Simulation summary

Formula  Symmetry  System  Functional  Remark  Calculated lowest direct bandgap [eV]  experiment
rutile HfO$_{2}$  P4$_{2}$/mnm  -3% strain along [100], no Poisson relaxation  DFT-PBEsol  -  4.028  unstrained HfO2 (phase not stated): smallest direct gap 5.9 eV
LiAuIn$_{2}$Se$_{4}$  I-4  -  DFT (r2SCAN)  -  0.725  -
InScS$_{3}$  -  two-dimensional structure  GLLB-SC  -  1.912  -
GaAlAsSb  R3m  +1.5% equibiaxial strain in (0001)  PBE+D3(BJ)  -  0.373  -
stannite Cu$_{2}$ZnGeSe$_{4}$  I-42m  pressure: 4 GPa  PBE0  -  1.677  Cu2ZnGeSe4 (I-4) at ambient pressure: band gap 1.38 eV (powder, diffuse reflectance)
ordered Hf$_{0.5}$Ti$_{0.5}$O$_{2}$  Pmn2$_{1}$  -  DFT-PBE  -  3.608  -
Li2TaNbO6  Amm2  +4.5% biaxial strain in the (100) plane  HSE06@PBE  -  5.508  -
LuNbO$_{4}$  P2$_{1}$  -  PW91  -  2.781  -
In$_{3}$ScAl$_{2}$N$_{6}$  P31m  -2.4% strain along [11-20], no Poisson relaxation  HSEsol  -  2.223  -
Mg2Cd2Te3Se  C2  -0.5% biaxial strain in the (001) plane  HSE06@PBE  -  2.205  -
Mo$_{4}$S$_{3}$Se$_{2}$Te$_{3}$  Pm  +3% equibiaxial strain in (001)  PBE+rVV10L  -  0.914  -
ordered Si$_{0.25}$Ge$_{0.75}$  P-4m2  +2.4% equibiaxial strain in (001)  DFT-PBEsol  doubtful: the gap is so narrow that the bands may be crossed or inverted  0.275  -
CSiO$_{4}$  F-43m  -  DFT (r2SCAN)  -  6.292  -
In$_{2}$S$_{3}$  R-3c  -1% equibiaxial strain in (10-10)  rev-vdW-DF2  -  0.395  unstrained In2S3 (β, tetragonal, spinel type, I41/amd): smallest direct gap 2.03 eV
MgSn$_{3}$Cd$_{2}$O$_{6}$  P4mm  pressure: 4.5 GPa  HSE06@PBE  -  1.498  -
GaSc$_{5}$N$_{6}$  P-6m2  -  DFT-PBE  -  1.586  -